YAlSi (Cmcm): calculated and measured properties

Volume
- experiment: 19.57 Å³/atom (diffraction)
- calculated, optB86b-vdW: 19.51 Å³/atom
- calculated, DFT (PBEsol): 19.16 Å³/atom
- calculated, DFT (LDA): 18.6 Å³/atom
- calculated, SevenNet-l3i5 (machine-learned potential): 19.71 Å³/atom
- calculated, PET-OMat-S (machine-learned potential): 19.71 Å³/atom
- calculated, vdW-DF-cx: 20.45 Å³/atom
- calculated, r²SCAN+rVV10: 19.46 Å³/atom
- calculated, PET-OMAD-S (machine-learned potential): 19.11 Å³/atom
- calculated, revTPSS: 19.31 Å³/atom
- calculated, MACE-MPA-0 (machine-learned potential): 19.56 Å³/atom
- calculated, hybrid DFT (HSE06): 21.84 Å³/atom
- calculated, PET-MAD-S 1.6 (machine-learned potential): 19.62 Å³/atom
- calculated, DFT (r2SCAN): 19.58 Å³/atom
- calculated, DFT (PBE): 19.68 Å³/atom